{"formula": "alpha-mercurous molybdate", "xc": "r2SCAN+D4", "mean atomic volume [Å³/atom]": 16.2}
{"formula": "monoclinic Tb2(CN2)3", "sg": "C2/m, No. 12", "xc": "DFT (r2SCAN)", "mean atomic volume [Å³/atom]": 12.9}
{"formula": "rhombohedral (SF6)(SeF6)7", "sg": "R-3, No. 148", "xc": "HSE06+D3", "mean atomic volume [Å³/atom]": 14.6}
{"formula": "hexagonal Hf4GaAlC2", "sg": "P-6m2, No. 187", "xc": "DFT (LDA)", "mean atomic volume [Å³/atom]": 15.7}
{"formula": "monoclinic zirconium trisulfide (ZrS3)", "sg": "P21/m, No. 11", "xc": "optB86b-vdW", "mean atomic volume [Å³/atom]": 20.8}
{"formula": "triclinic Fe4Ni3", "sg": "P-1, No. 2", "xc": "r2SCAN+rVV10", "mean atomic volume [Å³/atom]": 11.2}
{"formula": "triclinic InRe4C14O14I3", "sg": "P-1, No. 2", "xc": "r2SCAN+rVV10", "mean atomic volume [Å³/atom]": 20.5, "measured": "InRe4C14O14I3 (C2/c): volume 19.34 Å³/atom (diffraction)"}
{"formula": "rock-salt tin telluride", "xc": "r2SCAN+rVV10", "mean atomic volume [Å³/atom]": 31.9, "measured": "volume 31.11 Å³/atom (diffraction)"}